Crystal  Space group  Case  Method  Remark  Result  observed
AlGaInP₃  P3m1  [0001], [112̄0] shear strain component = +1.5%  PBEsol  -  energy relative to the unstrained cell 0.555 meV/atom; shear stress 0.540 GPa  -
AlGaIn₄S₃Se₃  Cm  -  LDA  doubtful  electron effective mass 0.24 electron masses  -
BaCaHfZrO6  I-4  -1% biaxial strain in the (100) plane  r2SCAN  -  lattice constant c 8.261 Å; density 6.616 g/cm³; mean distance to the nearest neighbour 2.174 Å; shortest distance from Hf to its first shell of neighbours 2.054 Å; longest distance from Hf to its first shell of neighbours 2.078 Å; strain normal to the (100) plane 0.753 %  -
diiron trisulfide  R3̄c  -0.8% (0001) biaxial strain  PBE  doubtful  density of states within about 0.2 eV of the Fermi level 0.460 states/eV per atom  -
wurtzite indium monoantimonide  P6₃mc  -  PET-OMat-S (machine-learned potential)  -  shear modulus (Hill average) 19.27 GPa; Young's modulus (Hill average) 49.82 GPa; elastic constant C11 67.19 GPa; elastic constant C12 30.49 GPa; elastic constant C13 20.94 GPa; elastic constant C33 81.00 GPa  InSb (F-43m): shear modulus 22.1 GPa (isotropic average of measured elastic constants); InSb (zincblende, F-43m): Young's modulus 61.9 GPa (isotropic polycrystal average)
Zn4HgTe5  Imm2  -  Stillinger-Weber (force field)  without LO-TO splitting  highest zone-center phonon 275 cm⁻¹  -
α-quartz-type gallium(III) arsenate  -  -1.6% uniaxial strain parallel to [112̄0]  PBEsol  -  energy relative to the unstrained cell 0.572 meV/atom; uniaxial stress, positive in tension -0.605 GPa  -
α-cristobalite silicon(IV) oxide  -  P = 7.5 GPa  PET-MAD-S 1.6 (machine-learned potential)  -  volume 11.1 Å³ per atom  SiO2 (P41212) at ambient pressure: volume 14.36 Å³/atom (301 K, diffraction)